First-principles data

crystal, space group, case, method, remark, result, experiment
TaNbCo, Fmmm, "(110) surface, 4.3 Å film", HSE12, -, work function 4.0 eV, -
tetragonal Sr4AuGa, "P4/mmm, tetragonal", "(110) surface, 5.4 Å film", r2SCAN, -, surface energy 0.5 J/m², -
monoclinic Sr4AlGaTe8, "Pm, monoclinic", -, PET-OMAD-S (machine-learned potential), -, transverse speed of sound in a polycrystal 1.646 km/s; elastic Debye temperature 171.4 K, -
orthorhombic InGa3P2As2, "Pmm2, orthorhombic", "neutral H_{i}, 32-atom cell, from the pure elements", PBEsol+D3, doubtful: it includes the strain energy of another functional's geometry, formation energy 1.6 eV, -
TaCo2, Fd-3m, "In substituting for Co, 1 in 16", TM, -, density of states within about 0.4 eV of the Fermi level 1.294 states/eV per atom; spin polarisation near the Fermi level -8.99 %; largest spin moment on one atom 0.252 μB, -
Ga2Te5, C2/m, "sheet, 1 layer", PET-OMAD-S+D3(BJ) (machine-learned potential), -, cleavage energy 0.6 J/m², -
monoclinic CuCd2GaTe2S2, "C2, monoclinic", -, PBEsol, -, electron effective mass 0.07 electron masses, -
monoclinic ordered Mg0.4Zn0.6O, "Cm, monoclinic", "Al_{Zn} (site 1 of 2), 1 in 9", optB88-vdW, doubtful: it includes the strain energy of another functional's geometry, substitution energy -2.3 eV, -
triclinic Ca3SiO4Br2, "P-1, triclinic", -, r2SCAN, -, lattice constant a 5.979 Å; lattice constant b 7.605 Å; lattice constant c 8.411 Å; density 3.438 g/cm³; mean distance to the nearest neighbour 2.103 Å; shortest distance between two atoms 1.626 Å, -
Rb2InBiCl6, R3, -, PET-MAD-S 1.6 (machine-learned potential), -, volume 35 Å³ per atom, -
Cu, -, "Cr_{Cu}, 1 in 27", HSE06, doubtful: it includes the strain energy of another functional's geometry, substitution energy 0.5 eV, -
rhombohedral CrCl3, R-3, "Pt substituting for Cr, 1 in 8", rev-vdW-DF2, -, theoretical widest gap near the Fermi level 1.110 eV; theoretical gap between filled and empty levels 0.000 eV, "undoped CrCl3 (R-3): optical gap = 1.76 eV (single crystal, low-temperature absorbance)"
W4Mo3CrC8, Amm2, "neutral Mo vacancy (site 3 of 3), 32-atom cell", BLYP, -, density of states within about 0.4 eV of the Fermi level 0.315 states/eV per atom, -
trigonal PdNi5, "P-3m1, trigonal", -, MVS, -, density of states within about 0.2 eV of the Fermi level 1.597 states/eV per atom; spin polarisation near the Fermi level -81.56 %; largest spin moment on one atom 0.797 μB, -
Ta2Nb4C3, Cm, -, PBEsol, -, density of states within about 0.4 eV of the Fermi level 0.462 states/eV per atom, -
cubic NaSr4B3N6, "Im-3m, cubic", "neutral Sr_{i}, 28-atom cell, from the pure elements", r2SCAN, doubtful, formation energy 5.9 eV, -
trigonal CsRhSe2, "P-3m1, trigonal", "neutral V_{Cs}, 36-atom cell", r2SCAN, -, mean outward shift of the defect site's first shell of neighbours -0.056 Å; largest shift of a host atom 0.158 Å, -
tetragonal MgNiSi3, "I4mm, tetragonal", "neutral V_{Si} (5-fold site), 25-atom cell, from the pure elements", MACE-MPA-0 (machine-learned potential), -, formation energy 1.0 eV, -
hexagonal TiGe2, "P6_222, hexagonal", "(0001) surface, 11.3 Å film", HSE06, doubtful: it includes the strain energy of another functional's geometry, surface energy 1.7 J/m², -
rhombohedral InGaZnO4, "R3m, rhombohedral", "Be_{Zn}, 1 in 7", HSE06, doubtful: it includes the strain energy of another functional's geometry, substitution energy -1.7 eV, -
tetragonal Hf4ZnGa, "P4/mcc, tetragonal", "Si_{Ga}, 1 in 4", HSE06, -, substitution energy -1.0 eV, -
Y2RuNi, Fm-3m, "(110) surface, 4.7 Å film", r2SCAN+rVV10, -, work function 3.2 eV, -
monoclinic Au6Sn2Bi, "C2/c, monoclinic", "(001) surface, 14.0 Å film", HSE06, -, work function 4.3 eV, -
rhombohedral Y8GeSe3S3, "R-3m, rhombohedral", "neutral S_{i}, 30-atom cell", HSE06, -, density of states within about 0.4 eV of the Fermi level 0.332 states/eV per atom, -